According to DD-RSH-CAM, Cd at the Tl position (site 1 of 2) in rhombohedral RbLaTl2I6 [R3, rhombohedral] (site fraction 1/6) has a computed maximum gap around the Fermi energy of 1.767 eV, a computed highest occupied to lowest unoccupied eigenvalue gap of 1.570 eV, a cell spin magnetic moment of 1 Bohr magnetons and a maximum atom-resolved spin moment of 0.481 Bohr magnetons.
At the SCAN+rVV10 level, In at the B position in cubic boron nitride [F-43m, cubic] (site fraction 1/27) shows a computed maximum gap around the Fermi energy of 4.442 eV and a computed highest occupied to lowest unoccupied eigenvalue gap of 4.442 eV. When undoped BN (cubic, F-43m) is measured, the band gap is 6.1 eV (single crystal, indirect, absorption onset, reflectance and transmittance).
At the optB88-vdW level, a neutral Cr-on-P antisite in LaCrP2O8 [P-3] (36-atom cell) (remark: doubtful) shows a computed maximum gap around the Fermi energy of 1.018 eV.
At the LDA+U level, tetragonal CaCu2O4 [I41/a, tetragonal] shows a computed maximum gap around the Fermi energy of 0.708 eV and a computed highest occupied to lowest unoccupied eigenvalue gap of 0.708 eV.
According to HSE06+D3(BJ), Hf3ZrS2Se6 [P1] has a computed maximum gap around the Fermi energy of 1.180 eV and a computed highest occupied to lowest unoccupied eigenvalue gap of 1.180 eV.
At the HSE06 level, Te substituting for Sb (site 3 of 3) in In4AlSb5 [I-4m2] (10% Te) shows a computed maximum gap around the Fermi energy of 0.389 eV and a computed highest occupied to lowest unoccupied eigenvalue gap of 0.000 eV.
At the DD-PBE0 level, Au at the Mg position (4-fold site) in tetragonal magnesium orthotitanate [P4122, tetragonal] (site fraction 1/8) shows a computed maximum gap around the Fermi energy of 2.148 eV, a computed highest occupied to lowest unoccupied eigenvalue gap of 2.076 eV, a cell spin magnetic moment of 0.995 Bohr magnetons and a maximum atom-resolved spin moment of 0.541 Bohr magnetons.
At the PBE0 level, tetragonal STO shows a computed maximum gap around the Fermi energy of 4.177 eV and a computed highest occupied to lowest unoccupied eigenvalue gap of 4.177 eV. Experimentally, SrTiO3 (I4/mcm) has a band gap of 3.22 eV (perovskite, single crystal, 8 K, photoluminescence).
At the HSE06 level, Rb substituting for Sr (6-fold site) in Sr3V2O8 [R-3m] (1 in 12) shows a computed maximum gap around the Fermi energy of 3.430 eV, a cell spin magnetic moment of 1 Bohr magnetons and a maximum atom-resolved spin moment of 0.089 Bohr magnetons. Measurements on undoped Sr3V2O8 (rhombohedral, R-3m) find an optical gap of 3.85 eV (fundamental absorption boundary, optical absorption).
According to r2SCAN0, a neutral Li interstitial in Rb2RhF6 [P-3m1] (27-atom cell) has a computed maximum gap around the Fermi energy of 2.123 eV, a computed highest occupied to lowest unoccupied eigenvalue gap of 0.727 eV, a cell spin magnetic moment of 2 Bohr magnetons and a maximum atom-resolved spin moment of 0.724 Bohr magnetons.
At the PBEsol level, a neutral Te vacancy (next to 3 Cu and 1 V) in tetragonal Cu6TaVTe8 [P-4m2, tetragonal] (cell size N_atoms = 32) shows a computed maximum gap around the Fermi energy of 0.478 eV and a computed highest occupied to lowest unoccupied eigenvalue gap of 0.478 eV.
At the SCAN level, Mn substituting for Rh in CaAgRhH6 [F-43m] (1 in 4) (remark: doubtful: the run may have ended in a false, metastable or unconverged electronic or spin state) shows a computed maximum gap around the Fermi energy of 1.696 eV and a computed highest occupied to lowest unoccupied eigenvalue gap of 0.000 eV.
At the HSE06 level, Ta substituting for Ga in chalcopyrite CuGaSe2 [I-42d] (1 in 10) (remark: doubtful) shows a computed maximum gap around the Fermi energy of 0.645 eV. Experimentally, undoped CuGaSe2 (I-42d) has a band gap of 1.68 eV (bulk).
According to MS-B86bl, Ti substituting for Y in Y2ScAlN4 [C2/m] (1 in 8) has a computed maximum gap around the Fermi energy of 0.624 eV and a computed highest occupied to lowest unoccupied eigenvalue gap of 0.000 eV.
According to HSE06, Pb substituting for In (site 1 of 6) in In3AlN4 [P3m1] (1 in 18) has a computed maximum gap around the Fermi energy of 0.495 eV and a computed highest occupied to lowest unoccupied eigenvalue gap of 0.000 eV.
At the LDA level, monoclinic ScCuSnS3 [P21/m, monoclinic] shows a computed maximum gap around the Fermi energy of 0.804 eV and a computed highest occupied to lowest unoccupied eigenvalue gap of 0.804 eV.